Formula  Space group  System  Functional  Remark  Result  lab value
Th2SnO5  P21/m  -  DFT (r2SCAN)  -  E_hull (compound itself excluded from the hull) 39 meV per atom  -
ZnInGaO₄ (indium gallium zinc oxide)  P2/m  -  hybrid DFT (HSE06)  -  magnetic moment per atom 0.00 μB/atom  -
2H-niobium diselenide  P6₃/mmc  -  r²SCAN+rVV10  the magnetic order is undecided  maximum on-site magnetic moment 0.53 μ_B; saturation magnetization 0.15 T; abs((N_↑ − N_↓)/(N_↑ + N_↓)) at E_F 62 %; energetic preference for ferromagnetism over the lowest-lying alternative ordering 3 meV per magnetic atom  -
HfTiIr2Pt4  I4/mmm  -  DFT (PBEsol)  -  magnetic moment per atom 0.00 μB/atom  -
Fe₂AlB₂  P4/mbm  -  DFT (r2SCAN)  -  volume 8.8 Å3/atom  Fe2AlB2 (Cmmm): volume = 9.28 Å³/atom (diffraction)
CrRu₁₅GaGe₁₅  R3  -  r²SCANh  -  volumetric mass density 10.01 g/cc; E_hull (compound itself excluded from the hull) 30 meV per atom  -
Ba₃Sr₂Sc₄NbO₁₃  P2/m  -  DFT (r2SCAN)  -  formation energy -3.36 eV atom⁻¹  -
ordered Cd₀.₂₅Zn₀.₇₅Te(210) slab  P4̄3m  -  r²SCAN+rVV10  -  surface energy per unit area 0.51 J m⁻²  -
Pb2HfO4  R-3m  -  r²SCAN+U  -  formation energy -2.27 eV atom⁻¹  -
BaMg2Pd  Cmcm  (010) surface  DFT (r2SCAN)  -  vacuum work function 2.14 eV  -
K₂CaSnO₄  P2/c  -  hybrid DFT (HSE06)  -  calculated bandgap energy 4.28 eV  -
YPd6Sn  Fm-3m  -  DFT (r2SCAN)  -  weighted surface energy of the Wulff shape 1.42 J m⁻²; area fraction of the dominant facet family in the Wulff shape 58 %; flatness of the minimum-surface-energy crystal shape 1; elongation of the equilibrium morphology 1; Wulff shape sphericity Ψ 0.95; energy of formation for a particle 5 nanometres in size -0.494 eV atom⁻¹  -
Mo₃Al₂C  P4₁32  -  DFT (PBEsol)  -  modulus of rigidity 92 GPa; modulus of elasticity 244 GPa  -
ordered Ba₀.₅Sr₄Ca₀.₅Be₂TiN₆  P4/nmm  -  DFT (r2SCAN)  -  formation energy -1.15 eV atom⁻¹  -
SnGe17As2  I-4  -  r²SCAN+rVV10  -  volume 23.3 Å3/atom  -
La₄ZnTe₃(100) slab  Pm3̄m  -  RPBE  -  non-dissociative N₂ adsorption energy with the RPBE functional -1.25 eV  -